First-principles data

| formula | symmetry | case | theory | remark | result | measured |
|---|---|---|---|---|---|---|
| InAlN2 | R3m, No. 160 | - | DFT-LDA | - | enthalpy of formation -0.87 eV atom⁻¹ | - |
| β-LiPb | Pm-3m | - | PET-OMAD-S (machine-learned potential) | - | bulk modulus B 34 GPa | - |
| B2 NiZn | - | - | DFT-LDA | - | density of states within about 0.2 eV of the Fermi energy 0.573 states/eV per atom; Fermi velocity averaged over the Fermi surface 4.618 10⁵ m/s | - |
| nickeline (NiAs) | P63/mmc | +2% biaxial strain in the (11-20) plane | PET-OMat-S (machine-learned potential) | - | average volume per atom 14.6 A^3/atom | unstrained NiAs (P63/mmc): volume 14.07 Å³/atom (diffraction) |
| β-LiAl | Fd-3m | at 15 GPa | DFT (PBEsol) | doubtful | density of states within about 0.2 eV of the Fermi energy 0.158 states/eV per atom | - |
| CsBr | Pm-3m | on the lattice of CsCl | DFT (r2SCAN) | - | isotropic shear modulus μ (Hill approximation) 15.44 GPa; E_VRH 39.49 GPa; stiffness matrix element C11 46.23 GPa; stiffness matrix element C12 21.49 GPa; stiffness matrix element C44 17.91 GPa | CsBr (Pm-3m): C11 34.4 GPa (at 4.2 K, on a single crystal), C12 10.3 GPa (at 4.2 K, on a single crystal); unstrained CsBr (cubic, Pm-3m): shear modulus 8.8 GPa (polycrystal, 293 K), Young's modulus 23 GPa (293 K, polycrystal average from single-crystal data) |
| tetragonal GeS2 | I-42d, No. 122 | - | GW (G0W0 from PBE) | - | theoretical band gap E_g 3.80 eV | GeS2 (amorphous): optical gap 3.15 eV |
| silver subfluoride (Ag2F) | P-3m1, No. 164 | uniaxial strain ∥ [1-100]: +2% | DFT (r2SCAN) | - | average volume per atom 14.9 A^3/atom | unstrained Ag2F (P-3m1): volume 14.56 Å³/atom (diffraction) |
| O3-NaRhO2 | - | biaxial ε_∥ = +2%, (11-20) plane | PBEsol on HSE06 bands + spin-orbit coupling | - | μ_n (directional avg., T = 300 K) 41.88 cm²/Vs; electron mobility at 300 K averaged over directions in the strained plane 45.25 cm²/Vs; electron mobility μ_e normal to the strain plane at 300 K 35.13 cm²/Vs | - |
| Cu | - | biaxial ε_∥ = -2.4%, (001) plane | rVV10 | - | density of states within about 0.2 eV of the Fermi energy 0.303 states/eV per atom; Fermi velocity averaged over the Fermi surface 10.94 10⁵ m/s; polarization-averaged intraband plasma energy 8.935 eV; ħω_p,ab 8.915 eV; bare c-axis plasma frequency ω_p,c 8.974 eV; directionally averaged resistivity–mean free path product 6.751 10⁻¹⁶ Ω m² | unstrained Cu (Fm-3m): plasma energy 8.4 eV (300 K, infrared Drude fit), plasma energy 9 eV (approximate, Drude plasma energy), plasma energy 8.88 eV (Drude fit to measured dielectric function) |
| cubic ReO3 | Pm-3m, No. 221 | pressurized to 5 GPa | DFT (PBEsol) | - | bulk modulus B 282 GPa | ReO3 (cubic, Pm-3m) at ambient pressure: bulk modulus 195.3 GPa (293 K, adiabatic, Hill average from single-crystal elastic constants, resonance) |
| L12 LaSn3 | - | - | DFT (PBE) | doubtful | density of states within about 0.2 eV of the Fermi energy 0.608 states/eV per atom; Fermi velocity averaged over the Fermi surface 6.037 10⁵ m/s | - |
| wurtzite BP | - | - | WC | - | ΔE relative to the ZB phase 10.33 meV atom⁻¹ | - |
| TiRu2Cu | P4/mmm, No. 123 | - | DFT (PBEsol) | - | bulk modulus B 239 GPa | - |
| beta-cristobalite-type GeO2 | I-42d | - | DFT (PBEsol) | - | average volume per atom 16.1 A^3/atom | GeO2 (P42/mnm): volume 9.22 Å³/atom (diffraction) |
| AlSb | F-43m | - | PET-OMAD-S (machine-learned potential) | - | bulk modulus B 47 GPa | bulk modulus 58.2 GPa |
| CdZnS2 | P-4m2, No. 115 | - | DFT-LDA | - | electron effective mass 0.13 m_0 | - |
| B2 CoAl | Pm-3m | +2% uniaxial strain along [001], other dimensions held | SevenNet-l3i5 (machine-learned potential) | - | E_strain 3.620 meV atom⁻¹; longitudinal stress in uniaxial tension (+) or compression (−) 4.893 GPa | - |
| wurtzite BeS | P63mc, No. 186 | - | DFT (PBEsol) | - | average volume per atom 14.2 A^3/atom | - |
| Ga2AlNAs2 | I-4m2, No. 119 | - | PET-MAD-S 1.6 (machine-learned potential) | - | enthalpy of formation -0.29 eV atom⁻¹ | - |
| Na4HI3 | Pm-3m, No. 221 | - | MS2 | - | average volume per atom 30.8 A^3/atom | - |
| cubic Na3SbSe4 | - | (001) in-plane biaxial strain of +1.5%, no out-of-plane cell relaxation | PET-OMat-S (machine-learned potential) | - | E_strain 1.519 meV atom⁻¹; mean in-plane stress σ_∥ (positive = tensile) 0.581 GPa | - |
| VMoN2 | Imm2, No. 44 | - | DFT (PBEsol) | - | enthalpy of formation -0.97 eV atom⁻¹ | - |
| CuAu-I GaAlAs2 | - | uniaxial strain ∥ [001]: +1.6% | DFT (PBE) | - | theoretical band gap E_g 1.00 eV | - |